Computed values

With PBE+U, we obtain for orthorhombic AuClCuI [Pmm2] an average volume per atom of 27.7 A^3/atom.
With DFT-PBEsol, we obtain for orthorhombic In₂STe [Ima2] (uniaxial strain ε = +2% along [100]) an average volume per atom of 27.8 A^3/atom.
In the lab, unstrained SrSb2O6 (P-31m) shows a volume of 14.35 Å³/atom (294 K, diffraction). With PET-OMat-S (machine-learned potential), we obtain for PbSb2O6-type SrSb2O6 [P-31m] (-2.4% biaxial strain in the (0001) plane) an average volume per atom of 14.7 A^3/atom.
With DFT-PBEsol, we obtain for Ge2SiN4 [I-42d] an average volume per atom of 10.8 A^3/atom.
Calculations on tetragonal Al₄Sr [I4/mmm] with DFT (r2SCAN) yield an average volume per atom of 22.2 A^3/atom.
With DFT (LDA), we obtain for monoclinic Si₄TiWZr₂ [Pm] (uniaxial strain ε = -0.8% along [100]) an average volume per atom of 15.3 A^3/atom.
With PET-OMat-S (machine-learned potential), we obtain for Zr2CN [P4/mmm] an average volume per atom of 12.6 A^3/atom.
Calculations on tetragonal O₆Pb₂TiZr [I4mm] (-2% (100) biaxial strain) with PET-OMAD-S (machine-learned potential) yield an average volume per atom of 13.0 A^3/atom.
With SevenNet-l3i5+D3(BJ) (machine-learned potential), we obtain for orthorhombic S₃SeSn₂ [Pmc2₁] (uniaxial strain ε = +1.2% along [010]) an average volume per atom of 24.0 A^3/atom.
With DFT-PBE, we obtain for trigonal GaInPSb [P3m1] (6 GPa) an average volume per atom of 25.8 A^3/atom.
With DFT-PBE, we obtain for rhombohedral Cd₂Cr₉Pr [R-3m] an average volume per atom of 14.9 A^3/atom.
Calculations on cubic O₆Pb₂SiTi [Fm-3m] with DFT-PBEsol yield an average volume per atom of 11.0 A^3/atom.
With PET-OMat-S (machine-learned potential), we obtain for orthorhombic Co₅CuSn₂ [Pmm2] an average volume per atom of 13.2 A^3/atom.
Calculations on orthorhombic HfO₈Zr₃ [Pmm2] (uniaxial strain ε = -1.2% along [001]) with DFT-PBEsol yield an average volume per atom of 10.9 A^3/atom.
With CHGNet 0.3.0 (machine-learned potential), we obtain for tetragonal CdInSeTe [P4/mmm] (uniaxial strain ε = +4.5% along [110]) an average volume per atom of 28.3 A^3/atom.
In the lab, O2Ti (P42/mnm) shows a volume of 10.39 Å³/atom (300 K, diffraction). Calculations on trigonal O₂Ti [P3₂21] with rigid-ion Morse (force field) yield an average volume per atom of 19.2 A^3/atom.
Calculations on In4Al2N3As3 [Cm] with DFT (LDA) yield an average volume per atom of 18.8 A^3/atom.
With MACE-MPA-0 (machine-learned potential), we obtain for cubic BiCaNaNbO₆ [F-43m] an average volume per atom of 14.9 A^3/atom.
With MACE-MPA-0 (machine-learned potential), we obtain for ScTaO2 [Pnnm] (-0.5% biaxial strain in the (100) plane) (remark: doubtful: it relaxed to a cell whose proportions differ from the given one's by over 8%) an average volume per atom of 11.5 A^3/atom.
Calculations on tetragonal P₂Ru₂Y [I4/mmm] (uniaxial strain ε = -1% along [001]) with DFT (r2SCAN) yield an average volume per atom of 15.5 A^3/atom.
With Stillinger-Weber (force field), we obtain for orthorhombic SSe₃TeZn₅ [Imm2] (+1.6% (001) biaxial strain) an average volume per atom of 23.8 A^3/atom.
Calculations on tetragonal CdHgSeTe [I-4m2] with DFT-PBEsol yield an average volume per atom of 31.5 A^3/atom.
Calculations on tetragonal GaInN₄Sc₂ [I4/mmm] with MACE-MPA-0 (machine-learned potential) yield an average volume per atom of 11.5 A^3/atom.
Calculations on monoclinic AlInN₈Sc₆ [C2/m] with DFT-PBEsol yield an average volume per atom of 11.1 A^3/atom.
Experimentally, Bi (R-3m) has a volume of 35.39 Å³/atom (diffraction). With WC, we obtain for simple cubic Bi [Pm-3m] an average volume per atom of 33.8 A^3/atom.
With revPBE, we obtain for rhombohedral C₅Ge₃Nb₂ [R3m] an average volume per atom of 13.6 A^3/atom.
Calculations on tetragonal GeSeSnTe [P4mm] (uniaxial strain ε = +1.5% along [100]) with DFT-PBEsol yield an average volume per atom of 27.1 A^3/atom.
Calculations on cubic O₃SnTi [Pm-3m] with DFT-PBEsol yield an average volume per atom of 11.9 A^3/atom.
Calculations on tetragonal C₃Si₂ [I-4m2] (uniaxial strain ε = -1.2% along [001]) with DFT (LDA) yield an average volume per atom of 9.1 A^3/atom.
With rigid-ion Morse (force field), we obtain for tetragonal Ba₂O₆TiZr [P4/mmm] (uniaxial strain ε = +4.5% along [001]) (remark: doubtful) an average volume per atom of 14.2 A^3/atom.
Calculations on Ni3Sn2Sb2 [Cm] (-1% biaxial strain in the (001) plane) with DFT (LDA) yield an average volume per atom of 17.2 A^3/atom.
In experiments on NNb (P-6m2), the volume is 10.44 Å³/atom (diffraction). With r2SCAN+rVV10, we obtain for WC-type NNb [P-6m2] an average volume per atom of 10.8 A^3/atom.